DFT results

compound	space group	case	theory	remark	result	measured
CuRh3	P4/mmm	-	DFT (PBEsol)	-	orientation-averaged ρλ product 6.101 10⁻¹⁶ Ω m²; ρλ figure of merit for basal-plane transport 5.455 10⁻¹⁶ Ω m²; ρλ along the c-axis 7.993 10⁻¹⁶ Ω m²; polycrystalline Poisson's ratio ν (Hill average) 0.282; longitudinal wave velocity of the polycrystalline aggregate 5.988 km s⁻¹; transverse sound velocity v_t of the polycrystalline aggregate 3.299 km s⁻¹	-
SrMgAu2Sn2	P-3m1	-	DFT (r2SCAN)	without LO-TO splitting	highest Γ-point phonon frequency 191 cm^-1	-
Hf2TiAl	P4/mmm	-	DFT (PBEsol)	without LO-TO splitting	highest Γ-point phonon frequency 286 cm^-1	-
Ru2IrZn6Pd3	Cmmm	-	DFT (r2SCAN)	-	volumetric mass density 11.22 g/cm^3; average nearest-neighbor distance 2.587 Å; unit-cell parameter a 4.251 Å; b 12.75 Å; unit-cell parameter c 6.041 Å; mean Ir–neighbor distance (8 nearest neighbors) 2.586 Å	-
SnSi5C6	P3m1	-	DFT-LDA	-	orientationally averaged effective hole mass (harmonic average) 0.623 m_e	-
NbCo2Cu	P4/mmm	fixed NbRh2Cu cell	hybrid DFT (HSE06)	doubtful; without LO-TO splitting	highest Γ-point phonon frequency 234 cm^-1	-
ZnScAlSe3Te	P1	-	SCAN	doubtful: it includes the strain energy of another functional's geometry	ΔH_f -1.0 eV per atom	-
VAgAl2	P4/mmm	-	PET-OMAD-S (machine-learned potential)	without LO-TO splitting	highest Γ-point phonon frequency 330 cm^-1	-
In2TeSe	P1	-	rVV10	-	volumetric mass density 5.847 g/cm^3; average nearest-neighbor distance 2.806 Å; mean Se–neighbor distance (3 nearest neighbors) 2.774 Å; mean Te–neighbor distance (3 nearest neighbors) 2.926 Å	-
germanium carbide (GeC)	P-6m2	(0001)-plane biaxial strain: -3%	GFN1-xTB (tight binding)	-	frequency of the lowest Γ-point optical mode (negative values denote imaginary frequencies) 93.05 cm^-1	-
Cs2HgClBr3	Immm	(100)-plane biaxial strain: -1%	DD-r2SCANH	-	calculated E_g 3.4 eV	-
SrGaScS4	P4/nbm	-	DFT (PBEsol)	-	bulk modulus 37 GPa	-
Ge4SSe2Te	P4/mmm	-	DFT (PBEsol)	-	ΔH_f -0.2 eV per atom	-
SnGe5Si2	Cmm2	(001)-plane biaxial strain: +4.5%	DFT (PBEsol)	-	average volume per atom 25 Å3/atom	-
hafnia (HfO2)	Pbcn	-	MACE-MPA-0 (machine-learned potential)	-	average volume per atom 12 Å3/atom	HfO2 (P21/c): volume 11.53 Å³/atom (diffraction)
Sn4GeSi3	Cm	-	PET-OMat-S (machine-learned potential)	-	ΔH_f 0.1 eV per atom	-